Calculations on Ta₂AsP (Imm2) (-2% (001) biaxial strain) with r2SCAN yield a lattice constant a of 3.298 Å, a lattice constant b of 3.334 Å, a lattice constant c of 11.81 Å, a density of 11.97 g/cm³, a mean distance to the nearest neighbour of 2.532 Å and a shortest distance from P to its first shell of neighbours of 2.514 Å.

With PBE+D3(BJ), we obtain for CdI2-type HfSe₂ a lattice constant a of 3.713 Å, a lattice constant c of 6.080 Å, a density of 7.694 g/cm³, a mean distance to the nearest neighbour of 2.666 Å, a shortest distance from Hf to its first shell of neighbours of 2.666 Å and a longest distance from Hf to its first shell of neighbours of 2.666 Å. Experimentally, it has a = 3.748 Å (CdI2 type) and a density of 7.46 g/cm³.

Calculations on AgCu3Ni2Sn2 (R3m) with PBE yield a lattice constant a of 4.370 Å, a lattice constant c of 21.50 Å, a density of 9.151 g/cm³, a mean distance to the nearest neighbour of 2.613 Å, a shortest distance from Sn to its first shell of neighbours of 2.611 Å and a longest distance from Sn to its first shell of neighbours of 3.229 Å.

Calculations on Fe₁₀Si₆C (P3̄1m) with PBE yield a lattice constant a of 6.723 Å and a lattice constant c of 4.698 Å.

With LDA, we obtain for RhCo₃ (P2₁/m) a lattice constant a of 5.875 Å, a lattice constant b of 2.528 Å, a lattice constant c of 5.899 Å, a density of 10.62 g/cm³, a mean distance to the nearest neighbour of 2.397 Å and a β of the conventional cell of 93.73 °.

With PBEsol, we obtain for LiBSTe (Pmm2) a lattice constant a of 3.121 Å, a lattice constant b of 4.117 Å, a lattice constant c of 5.801 Å, a density of 3.952 g/cm³ and a mean distance to the nearest neighbour of 2.153 Å.

Calculations on WN (P6₃mc) with r2SCAN yield a lattice constant a of 2.904 Å, a lattice constant c of 6.441 Å, a density of 13.97 g/cm³, a mean distance to the nearest neighbour of 1.998 Å, a shortest distance from N to its first shell of neighbours of 1.998 Å and a longest distance from N to its first shell of neighbours of 2.075 Å. Experimentally, WN (hexagonal, P-6m2) has a density of 15940 kg/m³, or 15.94 g/cm³.

With LDA, we obtain for B1 MgO (ε_[111] = -1.6%, uniaxial) a lattice constant a of 4.148 Å, a density of 3.753 g/cm³, a mean distance to the nearest neighbour of 2.074 Å, a shortest distance from Mg to its first shell of neighbours of 2.074 Å, a longest distance from Mg to its first shell of neighbours of 2.074 Å and a mean transverse strain of 0.280 %. When unstrained MgO (Fm-3m) is measured, a = 4.21 Å (powder, X-ray diffraction). When unstrained MgO (rock salt, Fm-3m) is measured, the density is 3.584 g/cm³ (298 K, X-ray density).

Calculations on Ga3ScAl2N6 (P31m) (+0.5% biaxial strain in the (0001) plane) with PBEsol yield a lattice constant a of 5.611 Å, a lattice constant c of 5.086 Å, a density of 4.695 g/cm³, a mean distance to the nearest neighbour of 1.932 Å, a shortest distance from Al to its first shell of neighbours of 1.887 Å and a longest distance from Al to its first shell of neighbours of 1.903 Å.

Calculations on alpha-SnO (P4/nmm) (+2.4% (001) biaxial strain) with PBE+D3(BJ) yield a lattice constant a of 3.930 Å, a lattice constant c of 4.664 Å, a density of 6.212 g/cm³, a mean distance to the nearest neighbour of 2.266 Å, a shortest distance from Sn to its first shell of neighbours of 2.266 Å and a longest distance from Sn to its first shell of neighbours of 2.266 Å. Measurements on unstrained SnO (litharge type (B10), P4/nmm) find a = 3.802, c = 4.836 Å (299 K). Measurements on unstrained SnO (tP4, P4/nmm) find a density of 6.45 g/cm³.

With rev-vdW-DF2, we obtain for Sn₄SSe₃ (Pm) a lattice constant a of 4.447 Å, a lattice constant b of 4.152 Å, a lattice constant c of 11.59 Å, a density of 5.775 g/cm³, a mean distance to the nearest neighbour of 2.741 Å and a β of the conventional cell of 90.06 °.

Calculations on HfTi₃ (Imm2) (ε_[100] = -1.2%, uniaxial) with PBEsol yield a lattice constant a of 2.955 Å, a lattice constant b of 9.420 Å, a lattice constant c of 5.155 Å, a density of 7.455 g/cm³, a mean distance to the nearest neighbour of 2.891 Å and a shortest distance from Ti to its first shell of neighbours of 2.887 Å.

With PBEsol, we obtain for BaSrTi₂O₆ (Amm2) (ε_[100] = +0.5%, uniaxial) a lattice constant a of 7.883 Å, a lattice constant b of 5.580 Å, a lattice constant c of 5.592 Å, a density of 5.626 g/cm³, a mean distance to the nearest neighbour of 2.066 Å and a shortest distance from Ba to its first shell of neighbours of 2.745 Å.

With PBE, we obtain for CeNiSi2 (Cmcm) (-2% biaxial strain in the (001) plane) a lattice constant a of 4.029 Å, a lattice constant b of 15.99 Å, a lattice constant c of 4.116 Å, a density of 6.385 g/cm³, a mean distance to the nearest neighbour of 2.473 Å and a shortest distance from Si to its first shell of neighbours of 2.267 Å. Measurements on unstrained CeNiSi2 (CeNiSi2 type, Cmcm) find a density of 6.12 g/cm³ (X-ray density, X-ray diffraction).

With LDA, we obtain for Ag₄WO₄ (I4/mmm) a lattice constant a of 7.032 Å, a lattice constant c of 4.831 Å, a density of 9.445 g/cm³ and a mean distance to the nearest neighbour of 2.077 Å.

With PBE, we obtain for In₂GaAsSb₂ (P3m1) (pressure: 6 GPa) a lattice constant a of 4.329 Å, a lattice constant c of 10.63 Å, a density of 5.947 g/cm³, a mean distance to the nearest neighbour of 2.600 Å, a shortest distance from Ga to its first shell of neighbours of 2.592 Å and a longest distance from Ga to its first shell of neighbours of 2.628 Å.

Calculations on MnCuB8 (C2/m) (at 3 GPa) with PBEsol yield a lattice constant a of 7.070 Å, a lattice constant b of 2.972 Å, a lattice constant c of 7.269 Å, a density of 4.476 g/cm³, a mean distance to the nearest neighbour of 1.763 Å and a shortest distance from Cu to its first shell of neighbours of 2.027 Å.

Calculations on TiNb2MoN4 (P-3m1) (-0.5% biaxial strain in the (0001) plane) with PBEsol yield a lattice constant a of 2.882 Å, a lattice constant c of 11.22 Å, a density of 7.935 g/cm³, a mean distance to the nearest neighbour of 2.170 Å, a shortest distance from Nb to its first shell of neighbours of 2.187 Å and a longest distance from Nb to its first shell of neighbours of 2.188 Å.

With r2SCAN+D3(BJ), we obtain for Al₂Ga₆Te₃Se₃S₂ (Pm) (pressure: 1.5 GPa) a lattice constant a of 6.568 Å, a lattice constant b of 3.807 Å, a lattice constant c of 15.89 Å, a density of 4.831 g/cm³, a mean distance to the nearest neighbour of 2.438 Å and a shortest distance from Se to its first shell of neighbours of 2.447 Å.

Calculations on a sheet of ZrSnS2Se2 (+2% uniaxial strain along a shortest lattice vector) with PBEsol yield a lattice constant a of 3.750 Å, a lattice constant b of 6.491 Å, a mean distance to the nearest neighbour of 2.597 Å, a height between the outermost atoms of 3.203 Å, a shortest distance from Se to its first shell of neighbours of 2.688 Å and a longest distance from Se to its first shell of neighbours of 2.739 Å.

Calculations on KCoZrF7 (Cmcm) with PBE+U yield a lattice constant a of 6.604 Å, a lattice constant b of 10.78 Å and a lattice constant c of 8.235 Å.

With PBEsol, we obtain for Fe₂CoNi (R3̄m) a lattice constant a of 2.475 Å, a lattice constant c of 24.30 Å, a density of 8.860 g/cm³ and a mean distance to the nearest neighbour of 2.475 Å.

Calculations on Br₂Cl₃F₃ (Cm) (ε_[010] = -2.4%, uniaxial) with PBE+D3(BJ) yield a lattice constant a of 8.561 Å, a lattice constant b of 6.141 Å, a lattice constant c of 6.564 Å, a density of 3.116 g/cm³, a mean distance to the nearest neighbour of 2.053 Å and a shortest distance from Br to its first shell of neighbours of 1.917 Å.

Calculations on VMoN₂ (P3m1) (ordered, space group P3m1, 12% unlike pairs) with PBEsol yield a lattice constant a of 2.781 Å, a lattice constant c of 10.91 Å, a density of 7.948 g/cm³ and a mean distance to the nearest neighbour of 2.088 Å.